Calculated properties

Calculations on orthorhombic ordered Ge₀.₃₇₅Si₀.₆₂₅ [#38] ((001) biaxial strain, ε = +4.5%) with CHGNet 0.3.0 (machine-learned potential) yield a lowest optical phonon at the zone centre (negative if imaginary) of 63.88 cm⁻¹. With GFN1-xTB (tight binding), we obtain for wurtzite InP [P63mc] (+6.75% shear strain between [11-20] and [1-100]) an energy relative to the unstrained cell of 9.918 meV/atom and a shear stress of 1.773 GPa. With PBEsol, we obtain for orthorhombic CdZnSSe [#25] ((100) biaxial strain, ε = +1.5%) (remark: without LO-TO splitting) a highest zone-center phonon frequency of 265 cm-1. Calculations on Ba2TiSi2O8 [P4bm] (+4.5% biaxial strain in the (001) plane) with rigid-ion Morse (force field) yield a volume of 15 Å³/atom. When unstrained Ba2TiSi2O8 (P4bm) is measured, the volume is 14.54 Å³/atom (diffraction). Calculations on orthorhombic ZnSiN2 [Pna21] with HSE06@PBE yield a calculated band gap of 4.9 eV. With MACE-MPA-0 (machine-learned potential), we obtain for K2CaC2O6 [R-3m] (-1.5% biaxial strain in the (0001) plane) an energy relative to the unstrained cell of 2.766 meV/atom and a mean in-plane stress, positive in tension of -2.043 GPa. Calculations on tetragonal ZrRuCoSi₂ [#119] with PBE yield a density of 6.955 g/cm³, a mean distance to the nearest neighbour of 2.445 Å, a lattice constant a of 3.901 Å, a lattice constant c of 9.644 Å and a mean distance from the Co site to its 4 nearest neighbours of 2.307 Å. Calculations on rhombohedral MgSiN₂ [#160] ((0001) biaxial strain, ε = +3%) with PBE yield a calculated smallest direct gap of 1.123 eV. In the lab, MgSiN2 (Pna21) shows a smallest direct gap of 6.35 eV (film, optical transmittance). Calculations on cubic Cs₂PbClF₆ [#225] with r2SCAN yield a lattice constant a of 9.678 Å, a density of 4.561 g/cm³ and a mean distance to the nearest neighbour of 2.419 Å. Calculations on rhombohedral GaAlNP [#160] with PET-OMat-S (machine-learned potential) yield a volume of 16 Å³/atom. Calculations on sillimanite (Al₂SiO₅) [#62] ((100) biaxial strain, ε = +1.6%) with PBEsol yield a mean electron effective mass of 0.41 m_e. Calculations on cubic Ta [#225] with optB86b-vdW yield a volume of 19 Å³/atom. Experimentally, Ta (P-421m) has a volume of 18.44 Å³/atom (295 K, diffraction). With PET-OMat-S (machine-learned potential), we obtain for Ag3Zn3Ge2 [Pmm2] a shear modulus (Hill average) of 11.61 GPa, a Young's modulus (Hill average) of 33.12 GPa, a Poisson's ratio (Hill average) of 0.426, a longitudinal speed of sound in a polycrystal of 3.347 km/s, a transverse speed of sound in a polycrystal of 1.203 km/s and an elastic Debye temperature of 157.6 K. With PBE, we obtain for cubic Cu₃Cd₃P₄ [#215] a density of states within about 0.2 eV of the Fermi level of 0.489 states/eV per atom. Calculations on orthorhombic LaNi₇In₆ [#72] with PBE yield a net magnetic moment of 0.0 μB/atom. Calculations on tetragonal RbInTe₂ [#140] with PBE yield a density of 4.923 g/cm³, a mean distance to the nearest neighbour of 3.080 Å, a lattice constant a of 9.042 Å, a lattice constant c of 7.516 Å and a mean distance from the Rb site to its 10 nearest neighbours of 3.834 Å. Calculations on tetragonal ordered Sn₀.₅Ge₀.₅Se₂ [#82] with MS2 yield a hole mass (harmonic mean over directions) of 0.522 m_e. Calculations on high quartz (SiO₂) ((0001) biaxial strain, ε = +1.2%) with PBE yield a volume of 14 Å³/atom. In the lab, unstrained SiO2 (P6222) shows a volume of 13.23 Å³/atom (diffraction). Calculations on trigonal MgCu₃O₄ [#156] with PBEsol yield a density of states at the Fermi level of 0.958 states/eV per atom. Calculations on hexagonal Na₃Sb [#194] (+1.6% biaxial strain in (0001), no Poisson relaxation) with PET-OMAD-S (machine-learned potential) yield a lowest optical phonon at the zone centre (negative if imaginary) of 43.51 cm⁻¹. Calculations on Pb2HfTiO6 [P4mm] (+0.5% uniaxial strain along [001]) with MACE-MPA-0+D3(BJ) (machine-learned potential) yield a volume of 14 Å³/atom. Calculations on IrRh2 [P-3m1] (-2.4% biaxial strain in the (0001) plane) with PBE yield a strain normal to the (0001) plane of 1.312 %. Calculations on monoclinic GeSiN₂O [#9] (+1.5% biaxial strain in (100), no Poisson relaxation) with PBE yield an energy relative to the unstrained cell of 4.384 meV/atom and a mean in-plane stress, positive in tension of 3.848 GPa. Calculations on trigonal InGa₄AlAs₆ [#156] with r2SCAN yield a volume of 24 Å³/atom.